Formula; Symmetry; System; Functional; Remark; Result; experimental value
Zr2NbSi2; Cmmm; -; r2SCAN meta-GGA; -; "shear modulus 109 GPa; Young's modulus 266 GPa"; -
Co4Al3Si; No. 123; -; r2SCAN meta-GGA; -; magnetic moment 0.20 μB/atom; -
ordered In0.25Al0.75P; No. 186; -; HSE06 hybrid DFT; -; calculated band gap 2.31 eV; -
Na2O; Pnma; -; r2SCAN meta-GGA; -; bulk modulus 50 GPa; Na2O (Fm-3m): bulk modulus 55.6 GPa (synchrotron powder X-ray diffraction in a diamond anvil cell)
Pa3P4; No. 220; -; r2SCAN meta-GGA; -; "shear modulus 66 GPa; Young's modulus 169 GPa"; -
CsTi4Ru4Os6Al4As2; No. 139; -; r2SCAN meta-GGA; -; "density 10.01 g/cm³; energy above competing phases 65 meV/atom; cohesive energy 6.00 eV/atom; states at Fermi level 0.42 per eV per atom"; -
Bi2SeS3; Cmc21; -; HSE06 hybrid DFT; -; calculated band gap 1.55 eV; -
Li4CaO (0001); No. 156; -; r2SCAN meta-GGA; -; surface energy 0.25 J/m2; -
Sr2HfTe4; Pbam; (011) surface; r2SCAN+rVV10; -; surface energy 0.52 J/m2; -
Na3Ca12Bi4Se3Br9; No. 223; -; HSEsol; -; volume 29.8 Å³/atom; -
TaNiPd4Au4; No. 65; -; DFT (PBEsol); -; formation energy -0.26 eV/atom; -
SrAg4Sb2; No. 166; -; DFT (PBEsol); -; formation energy -0.32 eV/atom; -
Bi9Sc6Ga8IrO36; No. 3; -; r2SCAN meta-GGA; -; volume 14.6 Å³/atom; -
Mn2Pt2SbSe (110); No. 115; -; r2SCAN meta-GGA; -; work function 4.89 eV; -
TaS2Cl2; Fddd; -; r2SCAN meta-GGA; -; "shear modulus 22 GPa; Young's modulus 53 GPa"; -
CsCl-type IrAl; -; -; r2SCAN meta-GGA; -; magnetic moment 0.00 μB/atom; -
ZnAl2SiN4; No. 7; -; HSE06 hybrid DFT; -; "calculated least direct gap 5.08 eV; density 4.09 g/cm³; energy above competing phases 14 meV/atom"; -
Hf4Te9; No. 166; -; r2SCAN+rVV10; -; magnetic moment 0.00 μB/atom; -
Hf2Ta4Rh7Sb7 (103); No. 1; -; r2SCAN meta-GGA; may be polar; surface energy 1.79 J/m2; -
Ir4GaGe3 (001); No. 6; -; r2SCAN meta-GGA; on the Ga side of (001), with the saddle 0.08 eV below the gas; barrier to splitting gaseous H2O in r2SCAN 0.00 eV; -
Sc2Hf5Zr3C5N5; P2/c; -; r2SCAN meta-GGA; -; formation energy -1.60 eV/atom; -
Sc2Zr5S13; No. 2; -; r2SCAN+rVV10; -; "shear modulus 26 GPa; Young's modulus 63 GPa"; -
Sc5AsS4; Immm; -; r2SCAN+rVV10; -; "density 3.93 g/cm³; energy above competing phases 12 meV/atom; cohesive energy 5.69 eV/atom; states at Fermi level 0.47 per eV per atom"; -
Ca2HfO4 (111); No. 55; -; r2SCAN meta-GGA; -; "semilocal ionisation energy 5.24 eV; semilocal electron affinity 0.88 eV"; -
Hf5Pd25Te8; I4/m; (001) surface; r2SCAN meta-GGA; on (001), next to Pd; "barrier to splitting gaseous H2S in r2SCAN 0.26 eV; barrier to splitting adsorbed H2S in r2SCAN 0.44 eV; transition-state energy for splitting H2S in r2SCAN 0.26 eV; energy of H2S's fragments side by side in r2SCAN -0.11 eV"; -
KSr2PbCuO4; No. 2; -; r2SCAN meta-GGA; -; "density 5.57 g/cm³; energy above competing phases 92 meV/atom; cohesive energy 4.40 eV/atom"; -
Na2CaMn2GeV2O12; No. 142; -; r2SCAN meta-GGA; -; magnetic moment 0.00 μB/atom; -
CdGa2SiAs4; No. 121; -; HSE06 hybrid DFT; -; calculated band gap 1.26 eV; -
Ni3CoTe8; No. 51; -; r2SCAN meta-GGA; -; "shear modulus 18 GPa; Young's modulus 47 GPa"; -
ReOs3Ir3 (12-30); No. 176; -; r2SCAN meta-GGA; -; surface energy 3.35 J/m2; -
ScTaC2 (10-14); No. 166; -; RPBE; -; adsorption energy of C by RPBE 2.44 eV; -
VFeRuAl (112); No. 129; spin-restricted; r2SCAN meta-GGA; -; work function 4.72 eV; -